First-principles data

BaSrTi2O6 [P4mm], -2% biaxial strain in the (110) plane; PET-OMAD-S (machine-learned potential); atomic volume 12 A^3/atom
Ca2TiSnO6 [Pmm2, #25]; PBEsol; atomic volume 13 A^3/atom
Pb2MgF6 [I4/mmm, #139]; SevenNet-0 (machine-learned potential); atomic volume 14 A^3/atom
CaGa2P2 [R-3m, #166]; PBE; atomic volume 21 A^3/atom
MgCd2ZnO4 [Cm], at 10 GPa; PBEsol; atomic volume 13 A^3/atom
KSn2AsF2 [P-6m2, #187], under 2 GPa; PET-OMat-S (machine-learned potential); atomic volume 22 A^3/atom
trigonal Se; MACE-MPA-0+D3(BJ) (machine-learned potential) (remark: doubtful: it relaxed to a cell whose proportions differ from the given one's by over 8%); atomic volume 29 A^3/atom [measured: volume = 27.26 Å³/atom (diffraction)]
Li4VO4 [Cmcm, #63]; PBE+U; atomic volume 10 A^3/atom